DFT results

Cr [P63/mmc] was studied in PBEsol, where its volume equals 11.4 Å3/atom. In the lab, Cr (Im-3m) shows a volume of 11.99 Å³/atom (diffraction).

Within r2SCAN+rVV10, WCuAl [Imma] is found to have a volume of 13.2 Å3/atom.

Within MACE-MPA-0 (machine-learned potential), BaCu2Ga2 [P4/nmm] is found to have a volume of 20.9 Å3/atom.

Mn5Ga3 [I4/mcm] was studied in PBEsol, where its volume equals 12.6 Å3/atom.

Within rVV10, C2H8CaN2O4Te2 [P21/c] (at 8 GPa) is found to have a volume of 10.7 Å3/atom.

Cr6AlP [Pm-3] was studied in HSEsol, where its volume equals 10.8 Å3/atom.

Pb6STe5 [C2/m] (-1% biaxial strain in the (010) plane) was studied in PBEsol, where its volume equals 31.4 Å3/atom.

Within AM05, NaBaHgBi [F-43m] is found to have a volume of 32.8 Å3/atom.

Within MEAM (force field), Mo3Pt5 [P4/mmm] (remark: doubtful: it relaxed to a cell whose proportions differ from the given one's by over 8%) is found to have a volume of 14.9 Å3/atom.

Within MS-B86bl, TaCoNi2Al4 [P4/mmm] is found to have a volume of 13.2 Å3/atom.

Y3Ni4Zn2 [C2/m] was studied in PBEsol, where its volume equals 16.6 Å3/atom.

Li2LaSbTe3S [Pm] was studied in r2SCAN, where its volume equals 28.8 Å3/atom.

ZrS2 [P63mc] (+1% biaxial strain in the (0001) plane) was studied in SCAN+rVV10, where its volume equals 23.5 Å3/atom.

Within PBEsol, Pt2NiGe3 [R3m] is found to have a volume of 16.8 Å3/atom.

Within SevenNet-l3i5 (machine-learned potential), orthorhombic perovskite BaTiO3 is found to have a volume of 13.6 Å3/atom. Experiment gives BaTiO3 (Amm2) a volume of 12.87 Å³/atom (diffraction).

Within r2SCAN, NiAg5In4 [C2/m] (-1.2% biaxial strain in the (001) plane) is found to have a volume of 20.3 Å3/atom.